formula & symmetry & case & method & remark & theoretical minimum direct band gap [eV] & observed \\
\hline
Cd2Zn3S4Se & R3m, #160 & - & DFT (PBE) & - & 1.115 & - \\
SnPtS4 & P3m1, #156 & uniaxially strained by -0.8% along [11-20] & HSE06@PBE & doubtful: the k-points may have missed a band edge, or a crossing of bands & 2.117 & - \\
Sb2SeTe2 & - & sheet & LAK & - & 0.967 & - \\
BaSe & Fm-3m & on the lattice of SrSe & r2SCAN meta-GGA & - & 2.145 & unstrained BaSe (NaCl type, Fm-3m): smallest direct gap 3.66 eV (single crystal, 2 K, direct gap at X point) \\
ZB InP & - & (001) plane strained biaxially by +0.5% & PBEsol+D3(BJ) & - & 0.695 & unstrained InP (F-43m): band gap 1.42 eV \\
ZrSnO4 & P-3m1 & - & GW (G0W0@PBE) & - & 3.699 & - \\
CaSrHf2O6 & Amm2 & - & r2SCAN meta-GGA & - & 4.498 & - \\
Al4SbAs3 & P-43m, #215 & constrained to the Ga4SbAs3 lattice & HSEsol & - & 1.320 & - \\
HfZrSe4 & P-3m1 & +1.5% biaxial strain in the (0001) plane & DFT-LDA & doubtful: the gap is so narrow that the bands may be crossed or inverted & 0.794 & - \\
InTe & P63/mmc & +0.8% uniaxial strain along [11-20] & DFT-LDA & doubtful: the gap is so narrow that the bands may be crossed or inverted & 0.060 & InTe (P63/mmc): band gap 1.8 eV (film, 2 layers, scanning tunnelling spectroscopy) \\
Mg4Se3Te & P3m1 & +1.6% uniaxial strain along [1-100] & revPBE & - & 1.828 & - \\
GeSi9 & R3m, #160 & uniaxially strained by +2% along [1-100] & DFT (PBEsol) & - & 1.041 & - \\
CaAu2ZrS4 & Pc, #7 & - & DFT (PBE) & - & 1.314 & - \\
InBN2 & P3m1, #156 & - & HSE06 hybrid DFT & - & 0.868 & - \\
InAlSb2 & P-4m2, #115 & - & HSE06@PBE & - & 0.866 & - \\
ScNbO4 & P-4m2 & - & DFT (PBEsol) & - & 2.188 & ScNbO4 (P2/c): optical gap 4.8 eV (from a fit with excitons, not a Tauc plot, at room temperature, by diffuse reflectance, on a powder) \\
CsLiNb2O6 & R32, #155 & - & PBE0@PBE & - & 4.061 & - \\
Li2NbBiO6 & R3, #146 & uniaxially strained by +1% along [0001] & HSE06@PBE & - & 3.108 & - \\
Cd4ZnSeS4 & Cm, #8 & uniaxially strained by +1.2% along [010] & HSE06@PBE & - & 1.981 & - \\
SnGeS2 & Pmn21, #31 & constrained to the SnGeSe2 lattice & HSEsol & - & 1.708 & - \\
InGaSe2 & P-3m1, #164 & - & rVV10 & - & 0.258 & - \\
AlSb & F-43m & -0.5% uniaxial strain along [111] & PBE+D3 & - & 1.451 & unstrained AlSb (F-43m): smallest direct gap 2.3 eV (300 K) \\
Sb3InSe2Te4 & - & sheet & HSE06@PBE & - & 1.340 & - \\
Ag2GeS3 & Cc, #9 & - & HSE06 hybrid DFT & - & 1.409 & Ag2GeS3 (Cmc21): smallest direct gap 2.13 eV (powder, UV-vis diffuse reflectance) \\